Calculations on the (10-11) surface of AgInSe2 in R-3m with BEEF-vdW, on RPBE's structures yield an adsorption energy of OH by BEEF-vdW of 0.59 eV. With r2SCANh, we obtain for triclinic Mg8MoSn7Sb15Te in P1, #1 a net moment of 0.00 μB per atom. Experimentally, NaBF4 (ferruccite, Cmcm) has a density of 2.4 g/cm³. Calculations on tetragonal sodium tetrafluoroborate (NaBF4) in I-4, #82 with DFT-r2SCAN yield a density of 2.50 g/cm³ and a cohesive energy of 4.89 eV/atom. With a search for surface states (r2SCAN), we obtain for triclinic Sr4Be4(PO4)4(OH)3F in P1, #1 (remark: may differ on a face or cut of like energy) a computed part of the gap that surface states fill of 1.28 eV, a computed reach of filled surface states into the gap of 0.62 eV and a computed reach of empty surface states into the gap of 0.66 eV. With r2SCAN+rVV10, we obtain for the (001) surface of DyOCl in P4/nmm (remark: 4f levels left out) an ionization potential of 7.77 eV. Calculations on triclinic CrSiF6(1-10) in P-1, #2 with r2SCAN+U+rVV10 yield a surface energy of 0.44 J/m². With PBE0, we obtain for monoclinic Cs2RbPb4CuF12 in C2/m, #12 a computed band gap of 4.68 eV. Calculations on orthorhombic Lu3AlO6 in Cmc21, #36 with DFT-r2SCAN yield a volume of 12.3 Å³ per atom. Calculations on trigonal B2AsP(10-10) in P3m1, #156 with r2SCAN+rVV10 yield a surface energy of 1.56 J/m². Calculations on cubic Rb2NaGdH6 in Fm-3m, #225 with DFT-r2SCAN (remark: the magnetic order is undecided) yield a lead of parallel spins over the best other order of 0.0 meV per magnetic atom. With DFT-r2SCAN, we obtain for trigonal LiLa6Al3Se14 in P3, #143 a shear modulus of 24 GPa and a Young's modulus of 62 GPa. Calculations on hexagonal ditungsten trinitride with DFT-r2SCAN yield an energy of formation of -0.19 eV per atom. In experiments on SnSO4 (Pnma), the volume is 13.87 Å³/atom (diffraction). Calculations on orthorhombic stannous sulfate (SnSO4) in Pnma, #62 with DFT-r2SCAN yield a volume of 14.8 Å³ per atom. Calculations on CrMoO4 in I41md with r2SCAN+U yield a density of 5.53 g/cm³ and an energy above competing phases of -12 meV/atom. With DFT-r2SCAN, we obtain for Pd2AlGe2 in P-3m1 a net moment of 0.00 μB per atom. Calculations on Zn5Ga10Ge5As4P16 in I-4 with DFT-r2SCAN yield a net moment of 0.00 μB per atom. As measured, MgZnO2 (alloy, P63mc) has a band gap of 4.5 eV (film). With DD-r2SCANH with spin-orbit coupling, we obtain for orthorhombic MgZnO2 in Pna21, #33 a computed band gap of 5.40 eV. With r2SCAN+rVV10, we obtain for monoclinic copper chromium selenophosphate (CuCrP2Se6) in C2, #5 (remark: the magnetic order is undecided) a largest atomic moment of 2.92 μB, a magnetisation of 0.16 T and a lead of parallel spins over the best other order of 0.0 meV per magnetic atom. With DFT-r2SCAN, we obtain for cubic Os2TaSi(110) in Fm-3m, #225 a work function of 4.68 eV. With DFT-r2SCAN, we obtain for triclinic V8O6(OH)10S in P-1, #2 (remark: the magnetic order is undecided) a net moment of 0.46 μB per atom. Calculations on rhombohedral CsNi3FeO8 in R-3m, #166 with r2SCAN+U yield a shear modulus of 29 GPa and a Young's modulus of 74 GPa. Calculations on a neutral N vacancy in CrZr31O15N33 in P1 with DFT-r2SCAN yield a change of the net moment by a vacancy of 3 μB. Calculations on a neutral O vacancy in Ti3VO6 in Cc (O-rich) with DFT-r2SCAN yield a defect formation energy of 5.33 eV. As measured, MgTiO3 (R-3) has a band gap of 3.7 eV (geikielite). Calculations on ilmenite-type magnesium titanate with HSE06+D3 yield a computed band gap of 5.42 eV. Calculations on tetragonal Zr2CuSi2AsTe in P4/nmm, #129 with r2SCAN+rVV10 yield a volume of 18.8 Å³ per atom. With r2SCAN+U, we obtain for monoclinic Cu2V4O9 in C2/c, #15 a shear modulus of 39 GPa and a Young's modulus of 105 GPa. Calculations on rhombohedral Mn2Fe6AuN9(0001) in R-3m, #166 (slab: large) with DFT-r2SCAN yield an adsorption energy of COOH by r2SCAN of -1.52 eV, an adsorption energy of HCOO by r2SCAN of -1.74 eV and an adsorption energy of COOH less that of HCOO by r2SCAN of 0.22 eV. With DFT-r2SCAN, we obtain for hexagonal YZrRe3Os(0001) in P63mc, #186 a surface energy of 2.56 J/m². With r2SCAN+U, we obtain for Fe8SiO3(PO4)(P2O7)3 in P1 a shear modulus of 56 GPa and a Young's modulus of 145 GPa. With DFT-r2SCAN, we obtain for the (11-20) surface of Sr3CaZrO6 in R-3c a surface energy of 0.92 J/m². With DFT-r2SCAN, we obtain for monoclinic TiSi5O12 in P2, #3 a depth of the self-trapped hole's level of 1.95 eV and a hole self-trapping energy of 0.69 eV. With DFT-r2SCAN, we obtain for Co16Si15As in R3 a volume of 10.6 Å³ per atom.